Computed values

Compound & Space group & Case & Functional & Remark & Atomic volume [A^3/atom] & lab value \\
\hline
KMnF3 & I4/mcm & uniaxially strained by +3% along [001] & DFT-LDA & not the ground state & 13.8 & unstrained KMnF3 (Pm-3m): volume = 14.66 Å³/atom (190 K, diffraction) \\
SnSi5C3Ge3 & P3m1 & - & GGA-PBEsol & - & 15.2 & - \\
2H-CuCrO2 & - & (0001) in-plane biaxial strain of +0.75% & GGA-PBEsol & - & 10.9 & unstrained CuCrO2 (P63/mmc): volume = 10.92 Å³/atom (diffraction) \\
Y2Ru3Cu & R-3m & - & PET-MAD-S 1.6 (machine-learned potential) & - & 17.4 & - \\
VNi7Ge2 & I4/mmm & at 4 GPa & SevenNet-0 (machine-learned potential) & - & 12.5 & - \\
tetragonal urea (CH4N2O) & - & - & rVV10 & - & 8.9 & volume = 9.11 Å³/atom (293 K, diffraction) \\
RuAg2O2F4 & C2/m & (010) in-plane biaxial strain of -2% & r2SCAN meta-GGA & - & 14.3 & - \\
CoNiCuAl2 & P3m1 & at 6 GPa & GGA-PBEsol & - & 12.4 & - \\
BaSrSnS4 & I4mm & - & SevenNet-l3i5 (machine-learned potential) & - & 27.8 & - \\
LiNbRhAl & F-43m & - & r2SCAN0 & - & 14.1 & - \\
MgGa2GeN4 & Pmm2 & - & GGA-PBEsol & - & 11.6 & - \\
TaW6Co & P4/mmm & - & r2SCAN meta-GGA & - & 15.7 & - \\
ZnBi2O6 & Pnnm & - & r2SCAN meta-GGA & - & 13.5 & - \\
MoPtAu & Cmmm & - & HSE06 hybrid DFT & - & 15.8 & - \\
DyInCu3Au & R3m & - & MACE-MPA-0 (machine-learned potential) & - & 17.0 & - \\
V2TiTa2C5 & R3m & - & rMS-RPBEl & - & 10.1 & - \\